Computed values

Mo3ZrS5Te3 in P3m1, #156 by r²SCAN+D3(BJ) -> lattice constant a 3.346 Å, lattice constant c 26.20 Å, density 6.029 g/cm³, mean distance to the nearest neighbour 2.534 Å
Sr2CuO3 (strontium copper oxide) in Immm, #71, biaxial ε_∥ = -1.2%, (001) plane by r2SCAN -> lattice constant a 3.468 Å, lattice constant b 3.882 Å, lattice constant c 12.69 Å, density 5.577 g/cm³, mean distance to the nearest neighbour 2.140 Å, shortest distance from O to its first shell of neighbours 1.941 Å; vs lab value: Sr2CuO3 (Immm): a = 3.503, b = 3.916, c = 12.716 Å (diffraction, on the paper's own axes)
ZrLi2RbKTe4 in P2, #3 by HSE06 -> lattice constant a 6.652 Å, lattice constant b 6.629 Å, lattice constant c 7.964 Å, density 3.797 g/cm³, mean distance to the nearest neighbour 2.994 Å, β of the conventional cell 112.9 °
CaMgS2 (calcium magnesium sulfide) in P4/mmm, #123, biaxial ε_∥ = +2.4%, (001) plane by HSE06 -> lattice constant a 3.966 Å, lattice constant c 5.420 Å, density 2.503 g/cm³, mean distance to the nearest neighbour 2.710 Å, shortest distance from S to its first shell of neighbours 2.710 Å, longest distance from S to its first shell of neighbours 2.804 Å
ScZnAlO4 (scandium zinc aluminum oxide) in R3m, #160, uniaxial strain ε = -3.6% along [0001] by r2SCAN -> lattice constant a 3.260 Å, lattice constant c 24.40 Å, density 4.464 g/cm³, mean distance to the nearest neighbour 1.902 Å, shortest distance from Al to its first shell of neighbours 1.816 Å, longest distance from Al to its first shell of neighbours 1.883 Å
Ca2CoO3 (calcium cobalt oxide) in Immm, #71 by r2SCAN -> lattice constant a 3.289 Å, lattice constant b 3.660 Å, lattice constant c 12.18 Å, density 4.238 g/cm³, mean distance to the nearest neighbour 2.028 Å
CsLiCd3O4 (cesium lithium cadmium oxide) in Cm, #8 by HSE06 -> lattice constant a 12.21 Å, lattice constant b 3.761 Å, lattice constant c 8.627 Å, density 6.212 g/cm³, mean distance to the nearest neighbour 2.210 Å, β of the conventional cell 133.1 °
Al2CaB2O7 in R32, #155 by r2SCAN -> lattice constant a 4.802 Å, lattice constant c 23.60 Å, density 2.407 g/cm³, mean distance to the nearest neighbour 1.533 Å, shortest distance from Ca to its first shell of neighbours 2.390 Å, longest distance from Ca to its first shell of neighbours 2.390 Å